We ran PBE+U on TmCrTeO6 (P-31c, No. 163) and found that its a is 5.170 Å and its lattice constant c is 9.645 Å. When SnPbGe2Se4 (Pm, No. 6) (+2.25% equibiaxial strain in (001), other strain components zero) is calculated with LDA, the mh* (harmonic average over directions) is 0.434 m_e, the total energy per atom referenced to zero strain is 7.694 meV per atom and the average in-plane stress (σxx + σyy)/2 (tensile > 0) is 2.127 GPa. When CoCuAl2 (R3m, No. 160) is calculated with WC, the net spin moment is 0.26 μB per atom. When alpha-cristobalite silica (P41212, No. 92) is calculated with non-SCC DFTB (tight binding), the bulk modulus K is 16 GPa. Experiment gives SiO2 (P41212) a bulk modulus of 16.4 GPa (α-cristobalite, 298 K, adiabatic). When CdZnGa4O8 (F-43m, No. 216) is calculated with PBEsol, the V/N is 11.0 Å³/atom. When NaBaHfBiO6 (F-43m, No. 216) (uniaxial strain ε = -0.75% along [110]) is calculated with CHGNet 0.3.0 (machine-learned potential), the total energy per atom referenced to zero strain is -1.340 meV per atom and the σ_uniaxial (tensile > 0) is -0.770 GPa. We ran PBEsol on BiCl3 (bismuth chloride) (Pm-3m, No. 221) (+2% equibiaxial strain in (001), other strain components zero) and found that its lowest optical phonon frequency at Γ (imaginary shown as negative) is -104.4 1/cm. We ran TPSS on rock-salt ScN (Fm-3m) (+0.5% uniaxial strain along [001]) and found that its theoretical bandgap energy is 0.00 eV. As measured, unstrained ScN (Fm-3m) has a band gap of 0.9 eV. When KMgBO3 (P63/mmc, No. 194) is calculated with r²SCAN+rVV10, the formation enthalpy is -2.67 eV per atom. When L12 LaPd3 (Pm-3m) (-3% biaxial strain in the (001) plane) is calculated with PBEsol (remark: without LO-TO splitting), the highest phonon wavenumber at q = 0 (without LO–TO splitting) is 178 1/cm. When InBAlN3 (P21) (-1.2% uniaxial strain along [010]) is calculated with WC, the theoretical bandgap energy is 2.48 eV. We ran HSE06 on MgNb2O6 (magnesium niobate) (P42/mnm, No. 136) and found that its theoretical bandgap energy is 3.55 eV. Experiment gives MgNb2O6 (Pbcn) an optical gap of 4.2 eV (single crystal, 15 K, optical absorption edge). We ran GLLB-SC on Ga3AlO6 (Cm, No. 8) (+1.6% equibiaxial strain in (001), other strain components zero) and found that its theoretical bandgap energy is 4.94 eV. When Al0.5Ga1.5O3 (alloy, monoclinic beta, C2/m) is measured, the band gap is 5.15 eV (film, XPS energy loss onset). When alpha′-Ag3In (Pm-3m) (at 10 GPa) is calculated with PBEsol, the mean Fermi speed is 12.92 10⁵ m/s, the polarization-averaged intraband plasma energy is 8.767 eV and the orientationally averaged ρλ figure of merit is 8.640 10⁻¹⁶ Ω m². We ran SevenNet-l3i5 (machine-learned potential) on La2GeSiO7 (Cm, No. 8) and found that its bulk modulus K is 107 GPa. When 1T-titanium diselenide is calculated with rev-vdW-DF2, the a is 3.520 Å, the lattice constant c is 5.981 Å, the D_calc is 5.324 g/cm^3, the avg. NN distance rNN is 2.555 Å, the min. Se–1NN distance is 2.555 Å and the maximum first-shell Se–neighbour separation r_max is 2.555 Å. Experimentally, TiSe2 (P-3m1) has a = 3.53, c = 6 Å (CdI2 type) and a density of 5.26 g/cm³ (hexagonal). We ran PW91 on LaLuO3 (lanthanum lutetium oxide) (P3m1, No. 156) (+1.5% equibiaxial strain in (0001), other strain components zero) and found that its theoretical smallest valence-to-conduction band gap at the same k-point is 4.169 eV. In experiments on LaLuO3 (Pnma), the optical gap is 5.6 eV (at an unstated temperature, on a single crystal). We ran r2SCAN on AuAlTe2 (R-3m, No. 166) and found that its formation enthalpy is -0.17 eV per atom. When Sr2TiNbO6 (I4/m, No. 87) (uniaxial strain ε = +1% along [100]) is calculated with PBEsol, the electronic density of states near the Fermi level (within about 0.2 eV) is 0.211 states/eV per atom, the total energy per atom referenced to zero strain is 0.742 meV per atom and the σ_uniaxial (tensile > 0) is 2.219 GPa. When AlB3P4 (C2/m) is calculated with LDA, the electronic density of states near the Fermi level (within about 0.4 eV) is 0.145 states/eV per atom. We ran PBEsol on YRu3Si2 (P6/mmm, No. 191) (ε_biax = +1.5% in the (10-10) plane) and found that its lattice constant c is 3.677 Å, its D_calc is 7.770 g/cm^3, its avg. NN distance rNN is 2.538 Å, its min. Si–1NN distance is 2.416 Å, its maximum first-shell Si–neighbour separation r_max is 2.432 Å and its ε⊥ (normal to the (10-10) plane) is -1.367 %. When Li4YNbO6 (C2, No. 5) is calculated with PBEsol, the me* is 0.96 m_e. When ZrO2 (P42/nmc) (+3% biaxial strain in the (110) plane) is calculated with B3LYP, the theoretical bandgap energy is 5.88 eV. As measured, unstrained ZrO2 (tetragonal, P42/nmc) has a band gap of 5.8 eV. We ran PBEsol on Ba2Ag2CSe (P-6m2, No. 187) and found that its V/N is 24.4 Å³/atom. When In2GaAlS6 (P-6m2, No. 187) is calculated with LAK (remark: doubtful), the mh* (harmonic average over directions) is 1.137 m_e. We ran PBE on NiAl2 (C2/m) and found that its electronic density of states near the Fermi level (within about 0.2 eV) is 0.341 states/eV per atom. We ran PBEsol on Zn2SSe (P3m1) (-2.25% uniaxial strain along [0001], other dimensions held) and found that its avg. NN distance rNN is 2.332 Å, its min. Se–1NN distance is 2.396 Å and its maximum first-shell Se–neighbour separation r_max is 2.418 Å. We ran PBEsol on Fe2CoMn (P2/m, No. 10) and found that its V/N is 10.8 Å³/atom. When AlBN2 (Amm2, No. 38) (1.5 GPa) is calculated with r2SCAN, the theoretical smallest valence-to-conduction band gap at the same k-point is 3.215 eV. When a nanosheet of NbWSe4 is calculated with PBEsol, the formation enthalpy is -0.70 eV per atom. When AuPdSnBi (P3m1, No. 156) is calculated with PBEsol, the formation enthalpy is -0.28 eV per atom. When hcp zinc (P63/mmc, No. 194) is calculated with PBE, the V/N is 15.1 Å³/atom. When it is measured, the volume is 15.21 Å³/atom (diffraction).